GaTi2 (space group P6_3/mmc, hexagonal), at p = 2.5 GPa by PET-OMat-S (machine-learned potential) => mean atomic volume 15.9 Å3/atom; vs lab value: GaTi2 (P63/mmc) at ambient pressure: volume = 16.15 Å³/atom (diffraction)
ordered Sc0.8Al0.2N (space group I4/mmm, tetragonal), at p = 10 GPa by DFT (PBE) => lowest optical phonon frequency at Γ (imaginary shown as negative) 109.4 1/cm
Co2RuTa (space group P4/mmm, tetragonal), +3.6% shear deformation between [110] and [001] by MACE-MPA-0 (machine-learned potential) => ΔE vs. the undeformed cell 8.072 meV per atom, stress in shear 5.469 GPa
ordered In0.5Ga0.25Al0.25As (space group Fmm2, orthorhombic) by GLLB-SC => theoretical electronic band gap 0.63 eV
AsBGaN (space group P-6m2, hexagonal) by PET-MAD-S 1.6+D3(BJ) (machine-learned potential) => heat of formation 0.02 eV per atom
InSe, two-dimensional (2D) nanosheet, biaxial in-plane strain ε = +0.5% by vdW-DF-cx => conduction band minimum below the vacuum level 4.50 eV
MoN2Nb (space group Imm2, orthorhombic), biaxial ε∥ = +1.5%, (001) plane by DFT (PBE) => DOS near EF (about ±0.2 eV) 0.376 states/eV per atom
MnP-type GePd, biaxial ε∥ = +2%, (010) plane by DFT (PBEsol) => DOS near EF (about ±0.2 eV) 0.300 states/eV per atom, ΔE vs. the undeformed cell 2.624 meV per atom, mean biaxial stress (tension positive) 1.158 GPa
NbTaN2 (space group P-6m2) by DFT-LDA => mean atomic volume 10.3 Å3/atom
BaO6SnSrTi (space group F-43m, cubic), under biaxial strain of -4.5% in the (001) plane, other dimensions fixed by HSE06+D3(BJ)-ATM => theoretical electronic band gap 5.37 eV
CoNi3Si8 (space group Pmmm, orthorhombic), uniaxial [001] strain of +1.2% by DFT (PBEsol) => d_max from Ni to its first coordination shell 2.348 Å, avg. transverse strain εT -0.376 %
4H-Ge (space group P63/mmc), +1.2% biaxial strain in the (0001) plane by HSE06 hybrid DFT (remark: doubtful: the step to a band edge, which was taken from another method's bands, may not hold here) => theoretical electronic band gap 0.00 eV
NbS4W (space group P-6m2, hexagonal), +2.25% shear deformation between [1-100] and [11-20] by PBE+D3(BJ) => mean nearest-neighbour distance 2.427 Å, shortest W–neighbor distance in the first coordination shell 2.412 Å, d_max from W to its first coordination shell 2.430 Å
AgCoNbRh (space group Pmmm, orthorhombic), biaxial ε∥ = +3%, (001) plane by PET-MAD-S 1.6 (machine-learned potential) => ΔE vs. the undeformed cell 19.92 meV per atom, mean biaxial stress (tension positive) 6.935 GPa
TiNbMo2 (space group P2/m) by SevenNet-l3i5 (machine-learned potential) => heat of formation -0.12 eV per atom
AlAsGaN (space group Pmm2, orthorhombic), uniaxial [001] strain of -1% by DFT (PBEsol) => DOS near EF (about ±0.2 eV) 0.146 states/eV per atom, ΔE vs. the undeformed cell 0.397 meV per atom, axial stress under uniaxial loading (tensile positive) -0.682 GPa, mean Fermi speed 4.308 10⁵ m/s
cubic I3KSn, at p = 2 GPa by DFT (PBEsol) (remark: doubtful: the k-mesh, or the interpolation on it, may be too coarse; without LO-TO splitting) => highest optical phonon frequency at Γ 106 1/cm
ordered In0.25Ga0.75Sb (space group Pmm2, orthorhombic) by PET-OMAD-S (machine-learned potential) => lowest optical phonon frequency at Γ (imaginary shown as negative) 39.74 1/cm
Ta2NbN3 (space group Imm2), +3.6% uniaxial strain along [001], other dimensions held by DFT (PBEsol) => theoretical electronic band gap 0.00 eV
6R-Se2Ta, initial symmetry R3m, configuration 2 by PBE+D3(BJ) => ρλ product along [001] 58.05 10⁻¹⁶ Ω m², E − E_2H -6.56 meV per atom
ClK by r2SCAN meta-GGA => mean atomic volume 31.1 Å3/atom; vs lab value: volume = 31.08 Å³/atom (298 K, diffraction)
HgS (space group P63mc), +2% uniaxial strain along [11-20] by r2SCAN meta-GGA => ΔE vs. the undeformed cell 1.284 meV per atom, axial stress under uniaxial loading (tensile positive) 0.861 GPa
Ge2SbAlTe5 (space group P3m1) by rev-vdW-DF2 => mean atomic volume 28.4 Å3/atom
PdPtTe4 (space group P2/m, monoclinic) by rev-vdW-DF2 => DOS near EF (about ±0.2 eV) 0.462 states/eV per atom
ordered Hf0.4Ti0.6N (space group C2/m, monoclinic), biaxial ε∥ = -0.8%, (001) plane by SevenNet-0 (machine-learned potential) => mean atomic volume 10.5 Å3/atom
ordered Sn0.25Ge0.125Si0.625 (space group Cm, monoclinic), uniaxial [100] strain of +2% by DFT (PBEsol) => cell length a 15.33 Å, b 4.030 Å, lattice constant c 6.978 Å, volumetric mass density 3.932 g cm⁻³, mean nearest-neighbour distance 2.443 Å, shortest Si–neighbor distance in the first coordination shell 2.389 Å
CGeSi2 (space group P3m1, trigonal) by BLYP (remark: doubtful: it includes the strain energy of another functional's geometry) => heat of formation 0.40 eV per atom
Hf2Zr3O10 (space group R-3m), +3% biaxial strain in the (0001) plane by TPSS => orientationally averaged effective hole mass (harmonic average) 0.711 mₑ
Cd2SeTe (space group R3m), -1% biaxial strain in the (0001) plane by DFT (PBE) (remark: without LO-TO splitting) => highest optical phonon frequency at Γ 164 1/cm
AsBaCaO6Y (space group F-43m, cubic) by DFT (PBE) (remark: doubtful) => effective mass of electrons 0.42 mₑ
PdPtSbSn (space group P3m1, trigonal), same cell size and shape as PdPtSbBi by DFT (PBE) => DOS near EF (about ±0.2 eV) 0.495 states/eV per atom, mean Fermi speed 6.839 10⁵ m/s
Ti4TaC5 (space group I4/mmm) by MS2 => DOS near EF (about ±0.2 eV) 0.196 states/eV per atom